First-principles data

* Hf2 S3 Se3 Zr1 (P3m1, no. 156), (0001)-plane biaxial strain: +1.5%: TASK calculated band gap 1.15 eV
* CuPt-ordered Ga2AsSb (R3m, no. 160): DFT (LDA) density of states within about 0.4 eV of the Fermi level 0.069 states/eV per atom
* AlSb (aluminium antimonide) (Cmcm, no. 63), uniaxial strain ∥ [010]: +3%, transverse dimensions constant: PET-OMat-S (machine-learned potential) lowest optical phonon at the zone centre (negative if imaginary) 55.55 cm⁻¹
* Sr2GaTaO6 (I4/m), -3% uniaxial strain along [001]: DFT-PBEsol energy relative to the unstrained cell 8.270 meV/atom, uniaxial stress, positive in tension -7.420 GPa
* Al8 As5 P3 (Amm2, no. 38): GFN1-xTB (tight binding) (remark: without LO-TO splitting) top optical phonon 411 cm⁻¹
* Bi1 O3 Sc1 (Cm, no. 8): MACE-MPA-0 (machine-learned potential) volume 14.3 Å³ per atom [lab value: Bi1 O3 Sc1 (C2): volume 13.73 Å³/atom (diffraction)]
* alpha-germanium(IV) nitride: DFT-PBE (remark: doubtful) hole mass (harmonic mean over directions) 1.401 m_e
* CuAlTe2 (copper aluminum telluride) (P3m1, no. 156), (0001)-plane biaxial strain: -2%: DFT-PBE volume 27.8 Å³ per atom
* Al2 N4 Sc1 Y1 (P2/m, no. 10): DFT (LDA) shortest distance from N to its first shell of neighbours 2.071 Å, longest distance from N to its first shell of neighbours 2.283 Å
* Cd1 Ge4 O10 Zn1 (Amm2, no. 38): DFT (LDA) mean electron mass 0.21 electron masses
* Ga3 In1 Se4 (Cm, no. 8), (100)-plane biaxial strain: -1.6%: PET-MAD-S 1.6+D3(BJ) (machine-learned potential) volume 25.0 Å³ per atom
* O4 Ti1 Zr1 (Pc, no. 7): DFT-PBE density 5.014 g/cm³, mean distance to the nearest neighbour 1.924 Å, lattice constant a 5.000 Å, lattice constant b 5.001 Å, lattice constant c 5.413 Å, β of the conventional cell 96.33 ° [lab value: O4 Ti1 Zr1 (orthorhombic, Pbcn): density 5.15 g/cm³ (theoretical density from unit cell)]